Crystal  Symmetry  Case  Functional  Remark  Result  measured
In2Ga2SSe3  -  2D slab, biaxial strain ε∥ = -0.75%  GLLB-SC  doubtful  hole mass (harmonic mean over directions) 2.929 m_e  -
gamma-Ge3N4  -  -  optB88-vdW  -  shear modulus (Hill average) 153.4 GPa; Young's modulus (Hill average) 364.6 GPa; elastic constant C11 323.3 GPa; elastic constant C12 131.1 GPa; elastic constant C44 209.8 GPa  shear modulus 141 GPa (γ, spinel, nanoindentation)
CdP4  P2_1/c, No. 14  -  HSE06  doubtful: the step to a band edge, which was taken from another method's bands, may not hold here  computed band gap 0.86 eV  band gap 0.91 eV
C15 ThMg2  -  -  PBEsol  -  volume 25.2 Å³ per atom  volume 26.23 Å³/atom (diffraction)